DFT results

Ba4AgAuAl2 (space group Pm) by the learned potential PET-MAD, at its own relaxed structure and not DFT's => volume after relaxation with a machine learning potential 35.67 Å3/atom, ML-potential energy of formation for structures optimised with the same potential -0.407 eV atom⁻¹, MLIP energy above competing phases (MLIP-relaxed structures) 25 meV/atom
F6 K2 La1 Na1 (space group No. 14) by the learned potential PET-MAD, at its own relaxed structure and not DFT's => volume after relaxation with a machine learning potential 17.62 Å3/atom, ML-potential energy of formation for structures optimised with the same potential -3.528 eV atom⁻¹, MLIP energy above competing phases (MLIP-relaxed structures) 86 meV/atom
Pd1 Zn1 Zr1 (space group No. 62) by the learned potential PET-MAD, at its own relaxed structure and not DFT's => volume after relaxation with a machine learning potential 16.81 Å3/atom, ML-potential energy of formation for structures optimised with the same potential -0.609 eV atom⁻¹, MLIP energy above competing phases (MLIP-relaxed structures) -14 meV/atom
As2 Cu3 Sc1 (space group No. 164) by the learned potential PET-MAD, at its own relaxed structure and not DFT's => volume after relaxation with a machine learning potential 15.09 Å3/atom, ML-potential energy of formation for structures optimised with the same potential -0.482 eV atom⁻¹, MLIP energy above competing phases (MLIP-relaxed structures) 51 meV/atom
Co1 Ga3 Pt1 (space group No. 156) by the learned potential PET-OMATPES, at its own relaxed structure and not DFT's => volume after relaxation with a machine learning potential 14.83 Å3/atom, ML-potential energy of formation for structures optimised with the same potential -0.420 eV atom⁻¹, MLIP energy above competing phases (MLIP-relaxed structures) 43 meV/atom
Rh1 Zn1 Zr1 (space group No. 62) by the learned potential PET-MAD, at its own relaxed structure and not DFT's => volume after relaxation with a machine learning potential 16.81 Å3/atom, ML-potential energy of formation for structures optimised with the same potential -0.683 eV atom⁻¹, MLIP energy above competing phases (MLIP-relaxed structures) 51 meV/atom
ZrCuAs2 (space group P4/nmm) by the learned potential PET-MAD, at its own relaxed structure and not DFT's => volume after relaxation with a machine learning potential 16.92 Å3/atom, ML-potential energy of formation for structures optimised with the same potential -0.708 eV atom⁻¹, MLIP energy above competing phases (MLIP-relaxed structures) 15 meV/atom
Ba1 Ge1 Li1 (space group No. 62) by the learned potential PET-MAD, at its own relaxed structure and not DFT's => volume after relaxation with a machine learning potential 27.55 Å3/atom, ML-potential energy of formation for structures optimised with the same potential -0.466 eV atom⁻¹, MLIP energy above competing phases (MLIP-relaxed structures) 97 meV/atom
Rh1 Se1 (space group No. 166) by the learned potential PET-MAD, at its own relaxed structure and not DFT's => volume after relaxation with a machine learning potential 19.35 Å3/atom, ML-potential energy of formation for structures optimised with the same potential -0.247 eV atom⁻¹, MLIP energy above competing phases (MLIP-relaxed structures) 187 meV/atom; vs experiment: Rh1 Se1 (P63/mmc): volume = 15.95 Å³/atom (diffraction)
Be3 Li1 Mg1 N3 (space group No. 166) by the learned potential PET-MAD, at its own relaxed structure and not DFT's => volume after relaxation with a machine learning potential 7.38 Å3/atom, ML-potential energy of formation for structures optimised with the same potential -1.118 eV atom⁻¹, MLIP energy above competing phases (MLIP-relaxed structures) 12 meV/atom
Mg1 O6 Sr3 Th1 (space group No. 167) by the learned potential PET-MAD, at its own relaxed structure and not DFT's => volume after relaxation with a machine learning potential 15.00 Å3/atom, ML-potential energy of formation for structures optimised with the same potential -3.209 eV atom⁻¹, MLIP energy above competing phases (MLIP-relaxed structures) 107 meV/atom
AcPd2Zn2 (space group I4/mmm) by the learned potential PET-MAD, at its own relaxed structure and not DFT's => volume after relaxation with a machine learning potential 20.32 Å3/atom, ML-potential energy of formation for structures optimised with the same potential -0.650 eV atom⁻¹, MLIP energy above competing phases (MLIP-relaxed structures) 22 meV/atom
Mg1 Na1 O4 Sb1 (space group No. 10) by the learned potential PET-MAD, at its own relaxed structure and not DFT's => volume after relaxation with a machine learning potential 12.99 Å3/atom, ML-potential energy of formation for structures optimised with the same potential -2.051 eV atom⁻¹, MLIP energy above competing phases (MLIP-relaxed structures) 75 meV/atom